DFT results

## Pd6ScTe [P4/mmm, tetragonal]
DFT (r2SCAN) results
elastic constant C33: 195.0 GPa
elastic constant C44: 53.78 GPa
Poisson's ratio (Hill average): 0.349
longitudinal speed of sound in a polycrystal: 4.580 km/s
transverse speed of sound in a polycrystal: 2.205 km/s
elastic Debye temperature: 291.7 K

## GaHf4GeC2 [P-6m2, hexagonal]
DFT-PBEsol results
elastic constant C33: 279.7 GPa
elastic constant C44: 114.5 GPa
Poisson's ratio (Hill average): 0.220
longitudinal speed of sound in a polycrystal: 5.103 km/s
transverse speed of sound in a polycrystal: 3.057 km/s
elastic Debye temperature: 402.1 K

## SnSe2 [R-3m, rhombohedral]
r²SCAN+D3(BJ) results
elastic constant C33: 26.60 GPa
elastic constant C44: 7.12 GPa
Poisson's ratio (Hill average): 0.251

## Cr2AlC MAX phase [P63/mmc]
DFT (r2SCAN) results
elastic constant C33: 389.3 GPa
elastic constant C44: 155.2 GPa
Poisson's ratio (Hill average): 0.203
longitudinal speed of sound in a polycrystal: 8.643 km/s
transverse speed of sound in a polycrystal: 5.275 km/s
elastic Debye temperature: 782.4 K
measured: Poisson's ratio = 0.2, longitudinal speed of sound = 7.215 km/s (polycrystal, ultrasonic speeds of sound), transverse speed of sound = 4770 m/s, or 4.77 km/s (211 MAX phase), Debye temperature = 673 K (211 MAX phase, calorimetric)

## La2RbTlO4 [P-6m2, hexagonal], at the lattice parameters of CsRbLa2O4
DFT-PBEsol results
elastic constant C33: 86.47 GPa
elastic constant C44: 9.25 GPa
Poisson's ratio (Hill average): 0.338
longitudinal speed of sound in a polycrystal: 3.671 km/s
transverse speed of sound in a polycrystal: 1.817 km/s
elastic Debye temperature: 224.2 K

## Al3OsHf2 [P6_3/mmc, hexagonal]
DFT (r2SCAN) results
elastic constant C33: 320.6 GPa
elastic constant C44: 125.0 GPa
Poisson's ratio (Hill average): 0.237
longitudinal speed of sound in a polycrystal: 5.423 km/s
transverse speed of sound in a polycrystal: 3.185 km/s
elastic Debye temperature: 411.5 K

## AgPt5P [P4/mmm, tetragonal]
DFT (r2SCAN) results
elastic constant C33: 300.6 GPa
elastic constant C44: 49.23 GPa
Poisson's ratio (Hill average): 0.382
longitudinal speed of sound in a polycrystal: 4.192 km/s
transverse speed of sound in a polycrystal: 1.830 km/s
elastic Debye temperature: 246.6 K

## Cr4BC [P4/mbm, tetragonal]
DFT-PBEsol results
elastic constant C33: 514.7 GPa
elastic constant C44: 181.7 GPa
Poisson's ratio (Hill average): 0.275
longitudinal speed of sound in a polycrystal: 8.889 km/s
transverse speed of sound in a polycrystal: 4.956 km/s
elastic Debye temperature: 792.8 K

## AlPd2 [P6_3/mmc, hexagonal]
DFT (r2SCAN) results
elastic constant C33: 279.2 GPa
elastic constant C44: 41.15 GPa
Poisson's ratio (Hill average): 0.382
longitudinal speed of sound in a polycrystal: 5.077 km/s
transverse speed of sound in a polycrystal: 2.222 km/s
elastic Debye temperature: 306.4 K

## Hf2CTe [P6_3/mmc, hexagonal]
DFT-PBEsol results
elastic constant C33: 300.0 GPa
elastic constant C44: 126.3 GPa
Poisson's ratio (Hill average): 0.221
longitudinal speed of sound in a polycrystal: 5.003 km/s
transverse speed of sound in a polycrystal: 2.993 km/s
elastic Debye temperature: 383.2 K

## GeSi4 [I41/amd]
hybrid DFT (HSE06) results
elastic constant C33: 160.9 GPa
elastic constant C44: 79.20 GPa
Poisson's ratio (Hill average): 0.212
Vickers hardness (empirical estimate): 10.05 GPa
longitudinal speed of sound in a polycrystal: 7.812 km/s
transverse speed of sound in a polycrystal: 4.724 km/s
measured: Si0.8Ge0.2 (alloy, Fd-3m): Poisson's ratio = 0.235 (polycrystal, n-type, ball milled and hot pressed), nanoindentation hardness = 13.7 GPa (polycrystal, n-type, ball milled, spark plasma sintered)

## LaHAt2 [R3m, rhombohedral], at the lattice parameters of LaFAt2
rev-vdW-DF2 results
elastic constant C33: 19.87 GPa
elastic constant C44: 5.13 GPa
Poisson's ratio (Hill average): 0.225

## MgNi5Sn [P4/mmm]
rVV10 results
elastic constant C33: 189.0 GPa
elastic constant C44: 62.76 GPa
Poisson's ratio (Hill average): 0.350

## MgRb2H4 [I4/mmm, tetragonal]
hybrid DFT (HSE06) results
elastic constant C33: 31.82 GPa
elastic constant C44: 11.20 GPa
Poisson's ratio (Hill average): 0.198
longitudinal speed of sound in a polycrystal: 3.833 km/s
transverse speed of sound in a polycrystal: 2.352 km/s
elastic Debye temperature: 297.7 K

## Pt6WCr [P-6m2, hexagonal]
DFT (r2SCAN) results
elastic constant C33: 392.5 GPa
elastic constant C44: 62.15 GPa
largest spin moment on one atom: 3.372 μB
Poisson's ratio (Hill average): 0.351
longitudinal speed of sound in a polycrystal: 4.468 km/s
transverse speed of sound in a polycrystal: 2.140 km/s

## RhIn2 [I4/mcm]
BLYP results
elastic constant C33: 98.85 GPa
elastic constant C44: 24.68 GPa
Poisson's ratio (Hill average): 0.281
longitudinal speed of sound in a polycrystal: 3.218 km/s
transverse speed of sound in a polycrystal: 1.776 km/s
elastic Debye temperature: 208.9 K